First-principles data

Na2PaPuTe4 (P2/m) by HSE06 => calculated band gap 0.00 eV
Y3Pd2Ge4 (C2/m) by r2SCAN => width of hyperbolic range 0.00 eV, mean interband ε2 from 800 to 2500 nm 30
Rh2Se3 (Pbcn) by HSE06 => calculated band gap 0.24 eV
wurtzite CuH by r2SCAN+SOC => valence spin splitting 60 meV, conduction spin splitting 0.00 meV
Sc2NbRh5 (Pbam) by r2SCAN => interband ε2 (3 eV) 17, interband ε2 (5 eV) 13
Zn3Al (Pmmm) by r2SCAN => colour CIELAB (L*) 91, colour CIELAB (a*) 7, colour CIELAB (b*) -1, colour CIELAB (C*) 7
P4S10 (P-1) by r2SCAN+rVV10 shifted to the HSE06 gap => refractive index at long wavelengths 2.32, electronic permittivity 5.36, refractive index at 589 nm 2.44, birefringence at long wavelengths 0.018, birefringence at 589 nm 0.025, Abbe number 13
Ca4SiP (P4/mmm) by r2SCAN => colour CIELAB (L*) 61, colour CIELAB (a*) -1, colour CIELAB (b*) -2, colour CIELAB (C*) 3
CaZrNbIr2 (I-4m2) by r2SCAN => states at the Fermi level 0.51 per eV per atom
NaPbTi2O6 (C2/c) by r2SCAN => plasma frequency 0.71 eV, rms Fermi velocity 1.45 ×10⁵ m/s, resistivity times mean free path 152 ×10⁻¹⁶ Ω m², lowest plasma frequency 0.16 eV, highest plasma frequency 1.20 eV, resistivity times mean free path along best axis 54.8 ×10⁻¹⁶ Ω m²
Nb2V4Mo3 (C2/m) by r2SCAN => states at the Fermi level per eV per atom of its element (Nb 4d) 0.76, states at the Fermi level per eV per atom of its element (V 3d) 1.20, states at the Fermi level per eV per atom of its element (Mo 4d) 0.45
GaUCl5 (C2/c) by r2SCAN+U => nearest neighbours (U–Cl) 2.57 Å, nearest neighbours (Ga–Cl) 2.80 Å
SrRh2Zn2 (I4/mmm) by r2SCAN => field gradient Vzz (Sr) 1.54 ×10²¹ V/m², field gradient's asymmetry (Sr) 0.00, quadrupole coupling size (Sr) 11.3 MHz, highest NQR line (Sr) 1.89 MHz
CaMg2Au2Zn2 (R-3m) by r2SCAN => volume 20.3 Å³ per atom
LaCuAuSn2 (P4/nmm) by r2SCAN => interband ε2 (0.5 eV) 79, interband ε2 (0.75 eV) 39, interband ε2 (1 eV) 25, interband ε2 (1.25 eV) 22, interband ε2 (1.5 eV) 21, interband ε2 (2 eV) 22
Ba3Ga2Se6 (C2/c) by r2SCAN+rVV10 => electrons per atom (filled shells, Ba 5p) 6.0, band centre from the valence band top (filled shells, Ba 5p) -12.53 eV, electrons per atom (filled shells, Ga 4s) 1.0, band centre from the valence band top (filled shells, Ga 4s) -7.04 eV, electrons per atom (filled shells, Ga 4p) 1.8, electrons per atom (filled shells, Se 4p) 5.0
Th3P4-type La3S4 by r2SCAN => reflectance (450 nm) 22 %, reflectance (550 nm) 18 %, reflectance (633 nm) 17 %, reflectance (650 nm) 17 %
Ni2Al9 (P21/c) by r2SCAN => width of hyperbolic range 0.00 eV, mean interband ε2 from 800 to 2500 nm 68
C8H16Mn3N6O16 (P-1) by r2SCAN+U+rVV10 => shear modulus 12.4 GPa, Young's modulus 33.2 GPa, Poisson ratio 0.33, density 2.16 g/cm³, hydrostatic bulk modulus 25.3 GPa, universal anisotropy index 6.8
B32 NaTl by r2SCAN => volume 26.2 Å³ per atom [experiment: volume = 25.97 Å³/atom (diffraction)]
Cs3MgF5 (I4/mcm) by r2SCAN shifted to the HSE06 gap => onset of direct absorption at 1 per μm 8.65 eV, calculated onset above band gap 1.59 eV, onset of direct absorption at 10 per μm 9.13 eV, direct absorption at 589 nm 0.00 per μm, efficiency of an ideal solar cell 0.5 μm thick by direct absorption 0.0 %
BaCeCuSeS2 (Cmcm) by r2SCAN+rVV10 shifted to the HSE06 gap => refractive index at long wavelengths 2.28, electronic permittivity 5.19, refractive index at 589 nm 2.37, birefringence at long wavelengths 0.087, birefringence at 589 nm 0.105, onset of direct absorption at 1 per μm 2.99 eV
CeSi (Pnma) by r2SCAN => net moment 0.73 μB per atom [experiment: saturation moment per atom = 0.875 μB (orthorhombic FeB-type, single crystal)]
NaMnAs2O7 (C2) by r2SCAN+U shifted to the HSE06 gap => refractive index at 589 nm (along a) 1.91, refractive index at 589 nm (along b) 1.91, refractive index at 589 nm (perpendicular to the ab plane) 1.95
Zr7PS12 (R-3) by r2SCAN => interband ε2 (0.5 eV) 3.7, interband ε2 (0.75 eV) 2.2, interband ε2 (1 eV) 1.4, interband ε2 (1.25 eV) 1.7, interband ε2 (1.5 eV) 2.6, interband ε2 (2 eV) 5.2
Sc6AgIn5 (Cmmm) by r2SCAN => nearest neighbours (Sc–In) 3.05 Å, nearest neighbours (Sc–Ag) 3.08 Å
FeCo5 (P4/mmm) by r2SCAN => states at the Fermi level per eV per atom of its element (Fe 3d) 0.45, states at the Fermi level per eV per atom of its element (Co 3d) 0.54
AgMnO3 (Cmmm) by r2SCAN+U (remark: elastically unstable) => density 6.45 g/cm³
Cu2Au3 (Immm) by r2SCAN => energy of formation -0.04 eV per atom
La2RhGa3 (Cm) by r2SCAN => electrons per atom (filled shells, Ga 4s) 1.1, band centre from the Fermi level (filled shells, Ga 4s) -6.32 eV, electrons per atom (filled shells, Ga 4p) 2.0, band centre from the Fermi level (filled shells, Ga 4p) -2.48 eV
Ti4AsSe5 (C2/m) by r2SCAN => mean Bader charge (Ti) 1.60 e, mean Bader charge (As) -1.51 e, mean Bader charge (Se) -0.98 e
NaTiSi2O6 (P-1) by r2SCAN+U shifted to the HSE06 gap => onset of direct absorption at 1 per μm 3.18 eV, calculated onset above band gap 0.19 eV, onset of direct absorption at 10 per μm 6.24 eV, direct absorption at 589 nm 0.00 per μm, efficiency of an ideal solar cell 0.5 μm thick by direct absorption 1.8 %